Simulation summary

[vdW-DF-cx] TaNbSe₅ (Cmcm): DOS within ~0.4 eV of EF = 0.506 states/eV per atom
[LDA] CuS (P4₂/mmc) (remark: without LO-TO splitting): maximum zone-center phonon frequency (no LO-TO splitting) = 372 cm-1 [experiment: CuS (hexagonal, P63/mmc): highest zone-centre phonon 474 cm⁻¹ (film, Raman spectroscopy)]
[GGA-PBE] Sc₂PBr₂Cl (Pmmm), -2% (010) biaxial strain: volume per atom = 24 Å³ per atom
[PBEsol+SOC] Ni₂GaAl₂ (P3m1), shear strain of +3% between the [112̄0] and [0001] directions: DOS within ~0.2 eV of EF = 0.270 states/eV per atom
[GGA-PBEsol] Ag₃Zn₃CdSn (Pmm2), -0.8% (100) biaxial strain: a = 3.146 Å, lattice parameter b = 8.433 Å, c-axis length = 5.371 Å, calculated density = 8.751 g/cc, mean NN distance = 2.715 Å, shortest Sn–neighbor distance in the first coordination shell = 3.014 Å
[GW (G0W0 from LDA)] SrMgS₂ (P4/mmm): theoretical lowest direct band-gap energy E_dir = 2.863 eV
[GGA-PBE] matlockite-type BaFCl, +0.5% uniaxial strain parallel to [110]: directionally averaged hole effective mass (harmonic mean) = 1.702 mₑ, strain energy = 0.078 meV atom⁻¹, σ (uniaxial, tension positive) = 0.232 GPa
[PET-OMat-S (machine-learned potential)] SnSiO₄ (Cmmm), at the lattice parameters of TiSiO₄: lowest q = 0 optical phonon frequency ν_opt (minus sign if imaginary) = 69.61 cm-1
[GGA-PBEsol] Ga₄Al₄N₇P (Cm), +1.2% (010) biaxial strain: a = 22.02 Å, lattice parameter b = 3.204 Å, c-axis length = 5.670 Å, calculated density = 4.429 g/cc, mean NN distance = 1.939 Å, shortest Ga–neighbor distance in the first coordination shell = 1.958 Å
[GGA-PBEsol] MgCdCu₄Si₂Se₈ (Pm), -2% (001) biaxial strain: directionally averaged hole effective mass (harmonic mean) = 0.311 mₑ, strain energy = 6.035 meV atom⁻¹, mean in-plane stress (negative in compression) = -2.164 GPa
[r²SCAN] LaAuAl₃ (I4mm): lowest q = 0 optical phonon frequency ν_opt (minus sign if imaginary) = 83.92 cm-1
[SevenNet-0 (machine-learned potential)] MoTiTe₄ (P4/mmm), -1.5% (001) biaxial strain: volume per atom = 25 Å³ per atom